tetragonal P (I4/mmm) | r2SCAN+rVV10 | volume per atom: 16.2 Å³/atom [experimental value: P (Cmce): volume = 19.03 Å³/atom (293 K, diffraction)]
orthorhombic tantalum tungsten beryllium germanide (TaW5BeGe) (Pmm2) | r2SCAN meta-GGA | formation energy per atom: 0.06 eV atom⁻¹
tetragonal Li3Cu2Ag4Ga3 intermetallic (I4/mmm) | r2SCAN meta-GGA | net spin moment: 0.00 Bohr magnetons per atom
rhombohedral cesium tantalum fluoride (CsTaF6) (R-3) | GW (G0W0@r2SCAN) | calculated bandgap: 11.27 eV
monoclinic potassium manganese oxide (KMnO2) (P21/m) | r2SCAN+rVV10 | maximum local moment m_max: 3.13 μB | volume magnetization μ0M: 0.00 T | lowest energy among non-FM spin configurations, referenced to FM: -81 meV per magnetic atom
Mg3Ni5Ga2H3 (Amm2) | r2SCAN meta-GGA | density ρ: 6.09 g/cc | ΔE vs. competing phases: 83 meV atom⁻¹ | E_coh per atom: 3.40 eV atom⁻¹ | D(EF): 0.29 per eV per atom
NaSrRu2O6 (I4/mmm) | r2SCAN meta-GGA | formation energy per atom: -1.72 eV atom⁻¹
KNaMn2O4 (C2/m) | r2SCAN+U+rVV10 | formation energy per atom: -2.00 eV atom⁻¹
monoclinic vanadium telluride (VTe2) (C2/m) | r2SCAN meta-GGA | volume per atom: 27.7 Å³/atom [experimental value: volume = 24.47 Å³/atom (diffraction)]
triclinic Bi2O5Si (P-1) | r2SCAN meta-GGA | formation energy per atom: -1.98 eV atom⁻¹
trigonal AsB3O6 (P31m) | r2SCAN+rVV10 | density ρ: 3.32 g/cc | ΔE vs. competing phases: 252 meV atom⁻¹ | E_coh per atom: 5.92 eV atom⁻¹
LiVWCl6 (R3) | r2SCAN+U | density ρ: 3.91 g/cc | ΔE vs. competing phases: 53 meV atom⁻¹
tetragonal calcium manganese silicide (CaMn2Si2) (I4/mmm) | GGA-PBE | calculated bandgap: 0.00 eV
α-N4Si3 (P31c) | HSE06 hybrid DFT | calculated direct band gap: 6.20 eV [experimental value: optical gap = 5.6 eV (powder, diffuse reflectance edge)]
wurtzite MnSe | PBEsol+DMFT at 600 K | magnetic-ion contribution to the states at the poorer edge of that gap: 0.0 %
hexagonal barium lead chloride (BaPb2Cl6) (P-6) | r2SCAN+rVV10 | net spin moment: 0.00 Bohr magnetons per atom